## YTaS4 [P2/c]
HSE06@PBE results
calculated smallest valence-to-conduction band gap at the same k-point: 2.254 eV

## dolomite CaMgC2O6 [R-3], at 4 GPa
HSE06@PBE results
calculated smallest valence-to-conduction band gap at the same k-point: 7.763 eV

## rock-salt CaSe [Fm-3m], at 3 GPa
DFT (r2SCAN) results
calculated smallest valence-to-conduction band gap at the same k-point: 3.394 eV
observed: CaSe (NaCl structure, Fm-3m) at ambient pressure: smallest direct gap = 4.9 eV (2 K, at X)

## rocksalt strontium oxide, at 3 GPa
GW (G0W0@PBE) results
calculated smallest valence-to-conduction band gap at the same k-point: 4.971 eV
observed: SrO (NaCl type, Fm-3m) at ambient pressure: smallest direct gap = 5.79 eV (single crystal, 2 K, direct gap at X point)

## indium(I) iodide (InI) [Cmcm], at 2 GPa
PBE0 results
calculated smallest valence-to-conduction band gap at the same k-point: 1.725 eV

## c-boron arsenide, at 3 GPa
PBE0@PBE results
calculated smallest valence-to-conduction band gap at the same k-point: 4.760 eV
observed: BAs (zinc blende, F-43m) at ambient pressure: smallest direct gap = 4.12 eV (300 K, spectroscopic ellipsometry)

## wurtzite ZnO [P63mc], +0.5% biaxial strain in the (0001) plane
mBJ results
calculated smallest valence-to-conduction band gap at the same k-point: 2.609 eV
observed: unstrained ZnO (adamantine, P63mc): band gap = 3.3 eV (300 K)

## half-Heusler yttrium platinum antimonide, at 2 GPa
GW (G0W0@PBE) results
calculated smallest valence-to-conduction band gap at the same k-point: 0.901 eV
observed: YPtSb (F-43m) at ambient pressure: band gap = 0.16 eV (high-temperature resistivity)

## LiNbO2 [P63/mmc], +1.5% biaxial strain in the (0001) plane
WC results
calculated smallest valence-to-conduction band gap at the same k-point: 1.576 eV

## zincblende zinc sulfide
DFT-PBEsol results
calculated smallest valence-to-conduction band gap at the same k-point: 2.094 eV
observed: band gap = 3.6 eV (sphalerite)

## wurtzite aluminum antimonide
r2SCANh results
calculated smallest valence-to-conduction band gap at the same k-point: 1.857 eV
observed: AlSb (F-43m): smallest direct gap = 2.2 eV

## marcasite FeS2 [Pnnm], +3% uniaxial strain along [001], other dimensions held
LAK results
calculated smallest valence-to-conduction band gap at the same k-point: 1.610 eV